SevenNet-l3i5 (machine-learned potential) predicts that ordered K₀.₅Li₀.₅TaO₃ [No. 146] (+3% uniaxial strain along [0001]) has an atomic volume of 13 A^3/atom. DFT-PBEsol gives KLi3H8N4 [I-4] an atomic volume of 10 A^3/atom. PET-OMAD-S (machine-learned potential) predicts that Ba₂PbTiO₆ [No. 25] (-3.6% uniaxial strain along [100]) has an atomic volume of 14 A^3/atom. PET-MAD-S 1.6 (machine-learned potential) predicts that WS₂ [No. 227] has an atomic volume of 18 A^3/atom. Measurements on WS2 (R3m) find a volume of 17.74 Å³/atom (diffraction). SevenNet-l3i5 (machine-learned potential) predicts that In3O4Br [P4/mmm] (at 8 GPa) has an atomic volume of 15 A^3/atom. Tersoff (force field) gives zinc-blende SiGe [F-43m] (+1% biaxial strain in the (001) plane) an atomic volume of 22 A^3/atom. DFT-r2SCAN gives ZnCd₅Te₆ [No. 157] an atomic volume of 34 A^3/atom. DFT-r2SCAN predicts that Au [Fm-3m] has an atomic volume of 18 A^3/atom. Measurements on Au (Fm-3m) find a volume of 16.96 Å³/atom (diffraction). DFT (LDA) predicts that γ-MoC (at 3 GPa) has an atomic volume of 10 A^3/atom. revPBE gives cubic GeTe [No. 225] an atomic volume of 29 A^3/atom. Experimentally, it has a volume of 26.81 Å³/atom (diffraction). DFT-PBEsol predicts that AuPdIn [No. 216] has an atomic volume of 20 A^3/atom. DFT-PBE gives TaAl [No. 123] (-1% uniaxial strain along [001]) an atomic volume of 17 A^3/atom. PBE+D3(BJ) gives wurtzite ZnTe an atomic volume of 29 A^3/atom. As measured, it has a volume of 27.59 Å³/atom (diffraction). PET-OMat-S (machine-learned potential) gives Co₂Ag₃Ru [No. 10] an atomic volume of 15 A^3/atom. MACE-MPA-0 (machine-learned potential) gives Sr₂HfRuO₆ [No. 12] an atomic volume of 13 A^3/atom. PET-OMAD-S (machine-learned potential) gives Ti2CdPb [Pmmm] an atomic volume of 19 A^3/atom. DFT (LDA) predicts that Si3C [P-4m2] (+2.4% biaxial strain in the (001) plane) has an atomic volume of 15 A^3/atom. DFT-r2SCAN predicts that LiH₂OCl [No. 63] (+0.75% biaxial strain in the (100) plane) has an atomic volume of 11 A^3/atom. Experiment gives unstrained LiH2OCl (Cmcm) a volume of 11.26 Å³/atom (173 K, diffraction). DFT-PBEsol gives Pt₃Cd₃Ga₂ [No. 25] (at 16 GPa) an atomic volume of 15 A^3/atom. DFT-PBE gives SrSnO₃ [No. 74] an atomic volume of 14 A^3/atom. In the lab, SrSnO3 (Pnma) shows a volume of 13.13 Å³/atom (diffraction). PBE+D3(BJ) predicts that ordered In₀.₂₅Ga₀.₇₅S [No. 156] has an atomic volume of 23 A^3/atom. MACE-MPA-0 (machine-learned potential) gives KBiHf₂O₆ [No. 121] an atomic volume of 14 A^3/atom. DFT-PBE gives CdGeN2 [P3m1] (+2% biaxial strain in the (0001) plane) an atomic volume of 14 A^3/atom. DFT-r2SCAN gives ordered Sc₀.₅Al₀.₅N [No. 156] an atomic volume of 12 A^3/atom.